Simulation summary

We ran HSE06 on Ba2MgAl7 [P-4m2] and found that its average volume per atom is 24.2 Å^3/atom.

We ran LDA on NaIO3 [R3m] and found that its average volume per atom is 15.6 Å^3/atom. Experimentally, NaIO3 (Pna21) has a volume of 14.94 Å³/atom (diffraction).

We ran r²SCAN on V3W5 [P4/mmm] and found that its average volume per atom is 14.8 Å^3/atom.

When KB2NbO6 [R-3] is calculated with MACE-MPA-0 (machine-learned potential), the average volume per atom is 13.4 Å^3/atom.

When LaAuGa [Imm2] is calculated with r²SCAN+SOC, the average volume per atom is 23.1 Å^3/atom.

When Y3Co2Ni [P4/mmm] is calculated with PBEsol, the average volume per atom is 18.1 Å^3/atom.

We ran r²SCAN+rVV10 on WMo2O8 [P-3m1] ((0001)-plane biaxial strain: -3%) and found that its average volume per atom is 14.9 Å^3/atom.

We ran PBEsol on monoclinic Y2O3 [C2/m] (+2.25% uniaxial deformation along [100]) and found that its average volume per atom is 13.6 Å^3/atom. In experiments on unstrained Y2O3 (Ia-3), the volume is 14.87 Å³/atom (diffraction).

We ran PBEsol on ordered Ti2Mo0.5W0.5Al3 [C2/m] and found that its average volume per atom is 15.4 Å^3/atom.

When Ca3ZnAl3Ge2 [P-62m] is calculated with r²SCAN+SOC, the average volume per atom is 20.8 Å^3/atom.

We ran SevenNet-l3i5 (machine-learned potential) on ordered TaW0.5Mo0.5P2 [P-6m2] and found that its average volume per atom is 15.4 Å^3/atom.

We ran PBEsol on CaYIr4 [F-43m] ((001)-plane biaxial strain: +2%) and found that its average volume per atom is 17.8 Å^3/atom.

When Sc6YGaO12 [R-3] is calculated with PBEsol, the average volume per atom is 11.9 Å^3/atom.

When Ba2YO4 [I4/mmm] is calculated with LDA, the average volume per atom is 17.4 Å^3/atom.

When TiVMo2N2 [Imm2] is calculated with LDA, the average volume per atom is 11.1 Å^3/atom.

When Ti6Zn2C [P-62m] is calculated with PBEsol, the average volume per atom is 14.3 Å^3/atom.